First-principles data

Compound	Space group	Case	experimental value	Theory	Volume [Å^3/atom]
LaRhIn2	Cmcm	-	volume 22.85 Å³/atom (diffraction)	PBE	23.6
orthorhombic URhC2	Pmmn, #59	-	-	r2SCAN	12.7
cubic ScCo3	Pm-3m, #221	-	-	r2SCAN	12.8
rhombohedral CrVS3	R-3, #148	-	-	r²SCAN+rVV10	16.8
orthorhombic RbCa2InBr6	Amm2, #38	-	-	r²SCAN+rVV10	32.3
Hg3TeI4	P1	-	-	HSE06	42.8
KPaO3	Fd-3m	-	-	r2SCAN	18.7
orthorhombic ZrSi2	Fddd, #70	-	ZrSi2 (Cmcm): volume 16.79 Å³/atom (diffraction)	PBE	16.6
rhombohedral Gd4Ag15In5	R3m, #160	-	-	r2SCAN	20.5
tetragonal SrCrSi4O10	P4/ncc, #130	-	volume 13.50 Å³/atom (diffraction)	r²SCAN+U	13.6
orthorhombic V2RhB2	Cmmm, #65	-	-	r2SCAN	10.0
YPt2Al	Pnma	-	-	r2SCAN	18.2
trigonal SrZn2Sb2	P-3m1, #164	-	volume 27.06 Å³/atom (diffraction)	PBE	27.9
monoclinic MgSiF6	P2_1/c, #14	-	-	r2SCAN	11.4
MgPd5P	P4/mmm	-	-	r2SCAN	15.1
KZnN	Cmcm	-	-	r2SCAN	24.5
monoclinic NaZnB2O4F	P2_1, #4	-	-	r²SCAN+rVV10	11.1
orthorhombic KAsO3	C222_1, #20	-	KAsO3 (P21/c): volume 17.18 Å³/atom (100 K, diffraction)	HSE06	18.2
triclinic Hg2TaF6	P-1, #2	no spin	-	r²SCAN+rVV10	16.8
trigonal CuPtTe2Cl	P3m1, #156	-	-	r²SCAN+rVV10	24.2
monoclinic Cs2GdGaO4	P2_1, #4	-	-	r2SCAN	21.0
mcconnellite (CuCrO2)	-	-	volume 10.91 Å³/atom (diffraction)	r²SCAN+rVV10	10.7
FeScGe2O7	C2	-	-	r²SCAN+U	12.0
Ba5Al5Pb	P-6m2	-	-	r2SCAN	32.8
cubic Nb3Al2N	P4_132, #213	-	-	r2SCAN	14.5
monoclinic Co2O3	C2/m, #12	-	-	r²SCAN+U	9.9
hexagonal Zr3Ti2Zn3	P6_3/mcm, #193	-	-	r2SCAN	18.0
hexagonal La2Os2I	P6_3/mmc, #194	-	-	r²SCAN+rVV10	28.5
monoclinic FeBr2·2H2O	Cm, #8	-	-	r²SCAN+U+rVV10	15.2
full-Heusler MnFe2P	-	-	-	PBE	10.7
LiCa4B3N6	Im-3m	-	volume 12.86 Å³/atom (diffraction)	PBE	12.9
tetragonal Sr2CuO2Cl2	I4/mmm, #139	-	volume 17.63 Å³/atom (diffraction)	r2SCAN	17.7